Calculated properties

Sb2S3 (R-3m) / r2SCAN+D3(BJ) / volume: 24 Å³ per atom [experimental value: Sb2S3 (Pnma): volume = 24.36 Å³/atom (diffraction)]
HfZrSe3Te (Pm) / LDA / volume: 25 Å³ per atom
zinc-blende CdS (F-43m) / LDA / volume: 24 Å³ per atom [experimental value: volume = 24.81 Å³/atom (diffraction)]
Co2W2BP (Pmn21) / MACE-MPA-0 (machine-learned potential) / volume: 11 Å³ per atom
InGaP2 (Pmn21) / CHGNet 0.3.0 (machine-learned potential) / volume: 23 Å³ per atom
sulvanite-type Cu3TaSe4 (P-43m) / MACE-MPA-0 (machine-learned potential) / volume: 24 Å³ per atom
SnSiO4 (Cmmm) / PBEsol / volume: 10 Å³ per atom
Ga2In2Al4Te3Se5 (Pm) / PBE+D3(BJ) / volume: 28 Å³ per atom
1T-HfSe2 / CHGNet 0.3.0+D3(BJ) (machine-learned potential) / volume: 24 Å³ per atom
Ni3PdGeSi (P21/m) / MACE-MPA-0 (machine-learned potential) / volume: 12 Å³ per atom
AlGa3P3Sb (Cm) / PET-OMAD-S (machine-learned potential) / volume: 22 Å³ per atom
NiSiAs (F-43m) / LDA / volume: 14 Å³ per atom